First-principles data

Compound & Space group & System & lab value & Functional & Remark & Result \\
\hline
ordered Mg$_{0.5}$Zn$_{0.5}$O & Pmc2$_{1}$ & (010)-oriented surface, 5.6-Å-thick slab & Mg0.5Zn0.5O (alloy, P63mc): band gap 4.5 eV (film) & optB88-vdW & - & computed E$_{g}$ (direct) 2.241 eV \\
Ba$_{4}$ZrTi$_{3}$O$_{12}$ & Im-3m & - & - & PET-MAD-S 1.6+D3(BJ) (machine-learned potential) & doubtful: the cell and its end members may not have kept one structure & mixing energy relative to BaTiO$_{3}$ and BaZrO$_{3}$ in the Pm-3m structure 6.628 meV atom⁻¹ \\
PtPdSi$_{2}$ & Pmc2$_{1}$ & - & - & GGA-PBE & - & lattice constant a 3.550 Å; lattice parameter b 6.079 Å; unit-cell edge length c 5.636 Å; calculated density 9.767 g/cc; ⟨d$_{NN}$⟩ 2.447 Å; minimum interatomic distance 2.427 Å \\
CaNi2Si2 & I4/mmm & neutral Ca vacancy, 25-atom cell, from the pure elements & - & SevenNet-0 (machine-learned potential) & - & formation energy E$_{f}$ 2.91 eV \\
MnP-type nickel monosilicide & Pnma & (100)-oriented surface, 7.7-Å-thick slab & - & SevenNet-0 (machine-learned potential) & - & surface energy σ 1.70 J/m2 \\
TiVO$_{4}$ & Cmmm & neutral Va$_{O}$ defect (next to 2 Ti and 1 V), 24-atom host supercell & - & GGA-PBE & - & electronic DOS in a window of about ±0.4 eV centered on the Fermi energy 0.476 states/eV per atom; spin polarisation in the vicinity of the Fermi level 86.61 %; total magnetization of the cell 5.998 μ_B; highest spin magnetic moment among all atomic sites 1.435 μ_B \\
SnGeSeTe & Pmn2$_{1}$ & biaxially strained by -3% in the ordered crystal's own (010) plane & - & rev-vdW-DF2 & - & computed E$_{LUMO}$ − E$_{HOMO}$ 0.000 eV \\
C15 HfV$_{2}$ & Fd-3m & Ta$_{Hf}$ defect, substituted fraction x = 1/8 & - & r2SCAN meta-GGA & - & energy of substitution -0.52 eV \\
B2 nickel monoaluminide & Pm-3m & (110)-oriented surface, 12.1-Å-thick slab & bulk NiAl (CsCl structure, Pm-3m): band gap 0 eV (metallic, no gap) & optB86b-vdW & - & computed energy band gap 0.00 eV \\
MgPb$_{3}$O$_{4}$ & I4mm & atomically thin sheet, layer number N = 1 & - & rev-vdW-DF2 & - & ⟨d$_{NN}$⟩ 2.128 Å; height difference Δz between the highest and lowest atoms 2.380 Å; lattice constant a 5.653 Å \\
TiSn$_{3}$S$_{4}$Te$_{2}$Se$_{2}$ & C2/m & - & - & TPSS & doubtful: it includes the strain energy of another functional's geometry & mixing energy relative to TiSn$_{3}$S$_{4}$Te$_{4}$ and TiSn$_{3}$S$_{4}$Se$_{4}$ in the C2/m structure -2.772 meV atom⁻¹ \\
Mg$_{3}$Ag$_{4}$In & R-3m & - & - & GGA-PBEsol & - & lattice constant a 4.662 Å; unit-cell edge length c 22.91 Å \\